1. YGeTaO6 (space group P312), -3% biaxial strain in (0001), no Poisson relaxation: GGA-PBEsol energy at which optical absorption first reaches 10 per micrometre 4.478 eV, reflectance at 589 nm 14.61 %, 589 nm refractive index 2.238, k (589 nm) 0.000, 193 nm refractive index 2.061, k (193 nm) 0.870
2. YLuN2 (space group P-3m1), at 8 GPa: HSE energy at which optical absorption first reaches 10 per micrometre 1.668 eV, reflectance at 589 nm 28.32 %, 589 nm refractive index 2.937, 193 nm refractive index 2.415, k (193 nm) 0.846
3. MgPb3Se2Te2 (space group Cmmm): r²SCAN energy at which optical absorption first reaches 10 per micrometre 1.851 eV, reflectance at 589 nm 49.61 %, 589 nm refractive index 5.508, k (589 nm) 1.169, 193 nm refractive index 1.360, k (193 nm) 1.449
4. LiNbCoAl (space group F-43m), -0.8% uniaxial strain along [110]: GGA-PBEsol energy at which optical absorption first reaches 10 per micrometre 1.232 eV, reflectance at 589 nm 67.67 %, 589 nm refractive index 5.291, k (589 nm) 5.087, 193 nm refractive index 1.639, k (193 nm) 2.528
5. SiBr4 (space group C2/c): r2SCAN+D3(BJ) energy at which optical absorption first reaches 10 per micrometre 5.069 eV, reflectance at 589 nm 9.129 %, 589 nm refractive index 1.866, k (589 nm) 0.000, 193 nm refractive index 2.598, k (193 nm) 0.526
6. body-centered cubic Ag3PO4, +0.75% isotropic strain within the (001) plane: r²SCAN energy at which optical absorption first reaches 10 per micrometre 4.117 eV, reflectance at 589 nm 12.56 %, 589 nm refractive index 2.096, k (589 nm) 0.058, 193 nm refractive index 2.016, k (193 nm) 0.957 [observed: unstrained Ag3PO4 (P-43n): refractive index = 1.975 (powder, at 589 nm, grain immersion in index oils)]
7. RbLiGeF6 (space group P312), +3% isotropic strain within the (11-20) plane: GGA-PBEsol energy at which optical absorption first reaches 10 per micrometre 6.951 eV, reflectance at 589 nm 2.998 %, 589 nm refractive index 1.419, k (589 nm) 0.000, 193 nm refractive index 1.620, k (193 nm) 0.014
8. 2H-WSe2 (space group P63/mmc), shear strain of +1.12% between the [1-100] and [11-20] directions: DD-RSH-CAM energy at which optical absorption first reaches 10 per micrometre 2.122 eV, reflectance at 589 nm 38.58 %, 589 nm refractive index 4.232, k (589 nm) 0.433, 193 nm refractive index 2.285, k (193 nm) 2.732 [observed: unstrained WSe2 (P63/mmc): refractive index = 4.5]